Simulation summary

## ZrAuAl2 (P4/mmm)
PET-OMAD-S (machine-learned potential) results
V/N: 17.1 A^3/atom

## α-Sn (Fd-3m), biaxially strained by +4.5% in the (001) plane
DFT (PBEsol) results
V/N: 36.4 A^3/atom
experiment: unstrained Sn (Fd-3m): volume 34.19 Å³/atom (diffraction)

## In2GaAl3P6 (P3m1)
PET-OMat-S (machine-learned potential) results
remark: without LO-TO splitting
top zone-centre optical mode: 443 1/cm

## Ta3W5 (P4/mmm)
DFT (PBEsol) results
V/N: 16.3 A^3/atom

## TiMo3B4 (Pmm2)
PET-OMAD-S (machine-learned potential) results
shear modulus (VRH average): 180.5 GPa
E_Hill: 440.9 GPa
Voigt-Reuss-Hill Poisson ratio ν_VRH: 0.221
polycrystalline P-wave velocity: 8.055 km/s
transverse sound velocity v_t of the polycrystalline aggregate: 4.821 km/s
θ_D^el: 734.1 K

## Pd3Ni3Ge2Si (P-62m)
MACE-MPA-0 (machine-learned potential) results
V/N: 13.4 A^3/atom

## KLi2SbSe3S (Cm)
r2SCAN meta-GGA results
V/N: 26.7 A^3/atom

## Al3Ge (Pm-3m)
r²SCAN+D3(BJ) results
formation energy from the elements: 0.16 eV atom⁻¹

## Pb3STe2 (C2/m)
HSE06 hybrid DFT results
V/N: 31.7 A^3/atom

## L21 TiCo2Ge
MS2 results
D(E) averaged from about 0.2 eV below to about 0.2 eV above E_F: 0.217 states/eV per atom
⟨v_F⟩: 4.347 10⁵ m/s
spin polarization near the Fermi level: 100 %
max. atomic spin moment m_s: 1.117 Bohr magnetons

## ZnTe (P63mc), at 1 GPa
HSE06 hybrid DFT results
calculated energy gap: 2.28 eV
experiment: ZnTe (F-43m) at ambient pressure: band gap 2.26 eV (bulk)

## ordered Sn0.25Si0.75O2 (P2/m)
r2SCAN meta-GGA results
calculated smallest direct gap: 3.949 eV